PET-OMat-S (machine-learned potential) gives silver(I) selenide in I4/mmm (biaxially strained by +1% in the (001) plane, cell otherwise fixed) (remark: without LO-TO splitting) a highest-frequency Γ mode without LO–TO splitting of 69 cm-1. r²SCAN gives the platinum zinc oxide Pt₃ZnO₆ in Cmmm (+1.5% uniaxial deformation along [100]) a distance from O to its farthest first-shell neighbor of 2.176 Å and a strain averaged over the two transverse directions of -0.423 %. WC predicts that Pt2GeSi in Pmc21 has an electronic density of states near the Fermi level (within about 0.2 eV) of 0.234 states/eV per atom. GGA-PBEsol predicts that HfN in Fm-3m (on the lattice of InN) (remark: doubtful) has a VRH-averaged elastic modulus E of 315.1 GPa, an elastic tensor component C11 of 421.0 GPa, a Poisson's ratio (Hill) of 0.231 and an aggregate compressional wave velocity V_P of 5.349 km/s. In experiments on unstrained HfN (Fm-3m), the Young's modulus is 420 GPa (ceramic, 298 K, stoichiometric, porosity unknown), the C11 is 679 GPa (295 K, neutron scattering) and the Poisson's ratio is 0.28 (sound velocity). rev-vdW-DF2 predicts that boron nitride in P6̄m2 has a compression modulus of 140 GPa. In experiments on BN (cubic, F-43m), the bulk modulus is 369 GPa. LDA gives the niobium vanadium carbide Nb₃VC₂ in P3m1 a heat of formation of -0.51 eV per atom. GGA-PBEsol gives enargite-type copper(I) tetrathiophosphate an average volume per atom of 16.9 Å³ per atom. Experiment gives it a volume of 17.52 Å³/atom (diffraction). PBE0 gives 1T-HfS2 in P-3m1 (-1.5% biaxial strain in the (0001) plane) a theoretical energy band gap of 2.39 eV. As measured, HfS2 (P-3m1) has a band gap of 1.96 eV (n-type).